formula; space group; case; functional; result; lab value
Hf2Zr2TiS10; R3m; -; PBEsol; volume 18 Å³ per atom; -
PdGeS4; P2/m; -; r2SCAN+D3(BJ); calculated smallest direct gap 0.930 eV; -
KLi2LaBi2; P-3m1; -; HSE06; energy of formation -0.8 eV per atom; -
tau-manganese aluminum; -; -; r2SCAN-L; calculated band gap 0.0 eV; -
TaCo5Al4; P4/mmm; at 6 GPa; PBEsol; volume 11 Å³ per atom; -
inverse Heusler Fe2CoGe; -; -; PBEsol; net moment 1.2 μB per atom; saturation moment per atom = 1.35 μB (polycrystal, 5 K, SQUID magnetometry at 5 T)
CuInSnTeSe3; P1; -1.2% uniaxial strain along [010]; PET-OMat-S (machine-learned potential); "energy relative to the unstrained cell 0.291 meV/atom; uniaxial stress, positive in tension -0.271 GPa"; -
AuSi2; Pbca; +4.5% shear strain between [100] and [001]; PBEsol; "energy relative to the unstrained cell 5.504 meV/atom; shear stress 2.271 GPa"; -